DFT results

| Crystal | Symmetry | System | expt. | Theory | Theoretical band gap [eV] |
|---|---|---|---|---|---|
| α-Li3Sb | - | - | band gap 1.0 eV (hexagonal, n-type) | DFT (PBEsol) | 0.40 |
| BaMgTe2O7 | Ama2 | +3% uniaxial strain along [100] | - | DFT (PBEsol) | 1.99 |
| Ti5NbN6 | C2/m, no. 12 | (001)-plane biaxial strain: +3% | - | r2SCAN meta-GGA | 0.00 |
| fluorite MgF2 | - | uniaxial [110] strain of -2% | unstrained MgF2 (P42/mnm): band gap 12.4 eV (reflectance) | PBE0@PBE | 9.17 |
| Mg2AsI | R3m, no. 160 | - | - | PBEsol+SOC | 0.54 |
| hexagonal GaN | - | - | band gap 3.4 eV (2H) | GW (G₀W₀@PBE) | 2.92 |
| Cu2Al2Se3Te | C2, no. 5 | uniaxial [100] strain of +1.6% | - | TASK | 1.91 |
| InAlN2 | P3m1 | at 10 GPa | Al0.5In0.5N (alloy, wurtzite, P63mc): optical gap 2.56 eV (film, sputtered on sapphire, degenerate n-type 10^20-10^21 cm-3, Burstein-Moss shifted) | GW (G₀W₀@PBE) | 2.14 |